DFT results

According to MACE-MPA-0 (machine-learned potential), Ga1 Li3 O8 P2 [C2/m] (remark: without LO-TO splitting) has a highest-frequency Γ mode without LO–TO splitting of 1101 cm^-1.
According to LDA, TiHf4 [R-3m] (remark: doubtful) has a ΔEf of 0.1 eV atom⁻¹.
At the HSE06 level, Ag1 Ba1 Ca1 Ir1 N1 [Imma] ((001) plane strained biaxially by -0.5%) shows a frequency of the lowest Γ-point optical mode (negative values denote imaginary frequencies) of 15.75 cm^-1.
At the PET-OMAD-S (machine-learned potential) level, Cd2 Hg1 S1 Te2 [Cm] shows a frequency of the lowest Γ-point optical mode (negative values denote imaginary frequencies) of 22.73 cm^-1.
According to PET-OMAD-S (machine-learned potential), Al2 Pt1 Sc6 [P-62m] has an incompressibility of 67 GPa.
According to G0W0+BSE, ordered Cs0.5K0.5BeBr3 [Cm] has a RI at 589 nm (incl. excitons) of 1.720.
According to HSE06, monoclinic Cu2SiS3 [Cc] (+3.6% shear strain between [010] and [100]) has a computed energy band gap of 2.5 eV. In the lab, unstrained Cu2SiS3 (Cc) shows a band gap of 2.56 eV (powder).
At the LDA level, Pt1 Ta2 W1 [P4/mmm] shows a computed energy band gap of 0.0 eV.
According to PBEsol, Na2AsH [I4mm] (remark: doubtful) has an average electronic part of the relative permittivity of 5.615 and a zero-frequency electronic refractive index (directional average) of 2.369.
At the WC level, Ru1 Te2 Ti6 [P-62m] shows a DOS within ~0.2 eV of EF of 1.065 states/eV per atom.
At the PBEsol level, ordered Hf0.5Zr2.5Rh2Cu [I4mm] ((110) plane strained biaxially by +4.5%) shows a computed energy band gap of 0.0 eV.
At the optB88-vdW level, Ca1 Ga2 Ge1 Pd1 [I4mm] shows an incompressibility of 62 GPa.
At the LDA level, Al3 Cu1 Ni2 [P-3m1] shows a volume of 12 A^3/atom.
According to PBEsol, AlN (aluminium nitride) [P4_2/mnm] has a volume of 11 A^3/atom. In the lab, AlN (P63mc) shows a volume of 10.43 Å³/atom (diffraction).
According to TPSSh, NiAs-type MgTe [P63/mmc] (+1.5% biaxial strain in the (0001) plane, other dimensions held) has a computed smallest direct gap of 2.468 eV. In the lab, unstrained MgTe (F-43m) shows a band gap of 3.5 eV (quoted in the Experimental column of Table 1).
At the HISS level, Cr3 Hf2 Mn1 [R-3m] (uniaxial ε_[11-20] = +3.6%, ε⊥ = 0) shows a computed energy band gap of 0.0 eV.
At the PBEsol level, Be1 Cd4 Se5 [I-4] shows an effective mass of electrons of 0.09 m0.
At the SevenNet-0 (machine-learned potential) level, MgBi2HfO6 [R3] (+1.5% shear strain between [11-20] and [0001]) shows a strain energy Es of 0.372 meV/atom and a shear stress τ of 0.572 GPa.
According to r²SCAN, Cu2 Hg1 S2 Te1 [P3m1] has a volumetric mass density of 6.517 g/cc, a nearest-neighbor distance averaged over all atoms of 2.363 Å, an a-axis lattice constant of 3.870 Å, a unit-cell edge length c of 20.41 Å and a mean bond length between the Cu site and its 4 nearest neighbours of 2.355 Å.
According to MACE-MPA-0 (machine-learned potential), C4 Ti4 Zr1 [I4/m] has a frequency of the lowest Γ-point optical mode (negative values denote imaginary frequencies) of 155.2 cm^-1.
According to r²SCAN, ordered In0.8Ga0.2P [I-4] has a frequency of the lowest Γ-point optical mode (negative values denote imaginary frequencies) of 80.25 cm^-1, a Tr(κL)/3 at room temperature of 38.74 W m-1 K-1, a lattice thermal conductivity perpendicular to the c axis at room temperature of 39.06 W m-1 K-1, a lattice thermal conductivity κL along c at room temperature of 38.10 W m-1 K-1 and a directionally averaged lattice thermal conductivity at room temperature without isotope scattering of 39.19 W m-1 K-1.
At the vdW-DF3-opt1 level, delafossite YCuO2 [R-3m] ((11-20) plane strained biaxially by +1%) shows a computed smallest direct gap of 2.740 eV.
At the HISS+SOC level, Se4 Sn1 Y2 [C2/m] shows a computed smallest direct gap of 2.047 eV.
According to SOGGA, Cu2Ge3O8 [C2/m] (remark: not the ground state) has a volume of 10 A^3/atom.
At the r²SCAN level, Ga1 Ta1 Ti1 W1 [F-43m] shows a volume of 16 A^3/atom.
According to MACE-MPA-0 (machine-learned potential), ordered CuGa0.5In1.5 [P-4m2] has a frequency of the lowest Γ-point optical mode (negative values denote imaginary frequencies) of 51.80 cm^-1.
According to r²SCAN+D3(BJ), Hf3 S1 Se2 Te3 [P3m1] has an a-axis lattice constant of 3.829 Å, a unit-cell edge length c of 19.40 Å, a volumetric mass density of 7.472 g/cc, a nearest-neighbor distance averaged over all atoms of 2.734 Å, a shortest bond length from Te to its first coordination sphere of 2.856 Å and a first-shell Te bond distance (max.) of 2.887 Å.
According to r²SCAN, Tl2CdPbBr6 [R3] has a ΔEf of -1.1 eV atom⁻¹.
According to r²SCAN+SOC, Al1 Hf2 N1 [Immm] has a volume of 16 A^3/atom.
According to HSE12s+SOC, Ag3Al5 [P2/m] has a DOS within ~0.2 eV of EF of 0.274 states/eV per atom.
According to PBEsol, ordered Ca3Mg0.5Cd1.5In [I4mm] (cell parameters taken from Ca6MgCd3Al2) (remark: without LO-TO splitting) has a highest-frequency Γ mode without LO–TO splitting of 219 cm^-1.
According to r²SCAN, Ag1 Cd2 In1 S4 [I-42m] ((001) plane strained biaxially by -3%) has a frequency of the lowest Γ-point optical mode (negative values denote imaginary frequencies) of 38.98 cm^-1.